Simulation summary

Crystal, Space group, Case, Functional, Remark, Result, experiment
AlVO4, "F-43m, No. 216", "Ge dopant on an Al site, on 1 of 8 sublattice sites", PBEsol, -, net spin moment of the cell 1 μB; largest spin moment on one atom 0.167 μB, -
inverse Heusler Fe2CoSi, "F-43m, No. 216", -, HSE06, -, density of states within about 0.4 eV of the Fermi level 0.488 states/eV per atom; spin polarisation near the Fermi level -50.70 %; largest spin moment on one atom 3.006 μB, -
Nb3CN2, "Cmc21, No. 36", "neutral N-on-C antisite, supercell of 24 atoms", revTPSS, -, density of states within about 0.4 eV of the Fermi level 0.324 states/eV per atom, -
chalcopyrite-type CuPN2, -, "Ru dopant on a Cu site, 25% Ru doping", LDA+U, "doubtful: the moment doesn't fit the electron count, so bands are partly filled on this k-mesh", calculated widest gap near the Fermi level 0.474 eV; calculated gap between filled and empty levels 0.000 eV, -
HfAg4Zn5(110) surface, "P4/mmm, No. 123", 8.7 Å thick layer, PBEsol, -, calculated band gap 0.00 eV, -
alpha-cristobalite SiO2, P41212, "Se substituting for Si, 1 in 8", HSE06, -, calculated widest gap near the Fermi level 5.393 eV; calculated gap between filled and empty levels 5.393 eV, undoped SiO2 (phase not stated): band gap 8.95 eV
Hf2AsP(10-10) surface, "R-3m, No. 166", 6.4 Å thick layer, PBEsol, -, mean distance to the nearest neighbour 2.518 Å; distance between the film's outermost nuclei 6.179 Å; shortest distance between two atoms 2.413 Å, -
Ag3Cu(11-20) surface, "P-6m2, No. 187", 5.6 Å thick layer, HSE06, doubtful: it includes the strain energy of another functional's geometry, surface energy 0.96 J/m2, -
LiCl2, "P-1, No. 2", "neutral Cl-on-Li antisite, Li-rich limit, 24-atom supercell", r2SCAN, doubtful: it includes the strain energy of another functional's geometry, defect formation energy 6.88 eV, -
In6AlSb7, "I-4m2, No. 119", -, B3LYP, -, calculated widest gap near the Fermi level 0.590 eV; calculated gap between filled and empty levels 0.590 eV, -
CsRb3Li2Sb2, "Pm, No. 6", -, LDA, doubtful: it includes the strain energy of another functional's geometry, energy of mixing from Cs2LiSb and Rb2LiSb in the Cmcm structure 2.982 meV/atom, -
InBr2(001) surface, "Pnna, No. 52", 15.5 Å thick layer, r2SCAN, -, ionization energy 6.71 eV, -
YVO4, "Cmcm, No. 63", "In dopant on an Y site, on 1 of 6 sublattice sites", HSEsol, -, calculated widest gap near the Fermi level 5.065 eV; calculated gap between filled and empty levels 5.065 eV, "undoped YVO4 (I41/amd): optical gap 3.7 eV (powder, 295 K, inflection point of the photoluminescence excitation edge)"
NbS, P-3m1, -, PBEsol, -, density of states within about 0.4 eV of the Fermi level 0.607 states/eV per atom, -
BaScSi, "P4/nmm, No. 129", -, PBEsol, -, density of states within about 0.2 eV of the Fermi level 0.994 states/eV per atom, -
Mg2Zn3SSe4(100) surface, "Imm2, No. 44", 8.0 Å thick layer, r2SCAN+D3(BJ), -, electron affinity 3.42 eV, -
LiMgBN2(100) surface, "I-4m2, No. 119", 15.1 Å thick layer, r2SCAN, -, surface energy 0.78 J/m2, -
CaZr5N6, -, "(010) film, about 15 Å thick ({110} on the underlying cubic axes), with As for the outermost N", HSE06, -, density of states within about 0.2 eV of the Fermi level 0.305 states/eV per atom, -
WCo7Rh, Imm2, -, r2SCAN, -, density 11.06 g/cm³; mean distance to the nearest neighbour 2.487 Å; lattice constant a 3.592 Å; lattice constant b 7.662 Å; lattice constant c 7.632 Å; mean distance from Rh to its 12 nearest neighbours 2.568 Å, -
Nb10Sn7, "P-31m, No. 162", "neutral native Nb interstitial, supercell of 34 atoms", r2SCAN, -, largest shift of a host atom 0.325 Å, -
Sr2MgCu3As4, C222, "Au substituting for Cu (5-fold site), 1 in 9", r2SCAN, -, lattice constant a 6.157 Å; lattice constant b 6.192 Å; lattice constant c 10.50 Å; mean distance from the doped site to its 5 nearest neighbours 2.659 Å; change in volume per atom 1.827 %, -
ZrBr2I2, "P-1, No. 2", "neutral vacant Br site, 30-atom supercell, referenced to the pure elements", r2SCAN+rVV10, doubtful: it includes the strain energy of another functional's geometry, defect formation energy 2.92 eV, -
Co5Ga4Al(101) surface, "P4/mmm, No. 123", 11.1 Å thick layer, HSE06, -, density of states within about 0.2 eV of the Fermi level 0.253 states/eV per atom; spin polarisation near the Fermi level -7.45 %; largest spin moment on one atom 1.775 μB, -
Nb2Ge, "I4/mcm, No. 140", "neutral N in an interstitial position, Nb-rich limit, 24-atom supercell", HSE06, doubtful: it includes the strain energy of another functional's geometry, defect formation energy -0.75 eV, -
MgY2Au, -, "(110)-oriented film, thickness ≈ 8 Å, Hg substituted for the outermost Au", v2-sregTM, -, work function 3.94 eV, -
In3GaAl3N7, "Cm, No. 8", "neutral Ga-on-Al antisite (site 3 of 3), 42-atom supercell, referenced to the pure elements", LDA, doubtful: it includes the strain energy of another functional's geometry, defect formation energy 1.83 eV, -
Ir3Zn2(10-11) surface, "R-3m, No. 166", 4.7 Å thick layer, r2SCAN, doubtful: it includes the strain energy of another functional's geometry, surface energy 2.25 J/m2, -
HfSc2MnRu2, I4/mmm, -, r2SCAN, -, density of states within about 0.4 eV of the Fermi level 0.576 states/eV per atom; spin polarisation near the Fermi level -43.90 %; largest spin moment on one atom 3.283 μB, -
HfZrS2Te2, -, "Bi dopant on a Te site (next to 2 Hf and 1 Zr) in a sheet, 25% Bi doping", PBEsol, -, density of states within about 0.4 eV of the Fermi level 0.341 states/eV per atom, -
Pb2Cd2SnSe5, "C2/m, No. 12", -, r2SCAN+rVV10, -, calculated widest gap near the Fermi level 0.547 eV; calculated gap between filled and empty levels 0.547 eV, -
InAl3P3As, "Cm, No. 8", -, GW (G0W0@r2SCAN), -, calculated smallest direct gap 2.437 eV, -
Ti5C3P2, "R-3m, No. 166", "neutral P-on-C antisite (site 2 of 2), 40-atom supercell, referenced to the pure elements", HSE06, doubtful: it includes the strain energy of another functional's geometry, defect formation energy 0.46 eV, -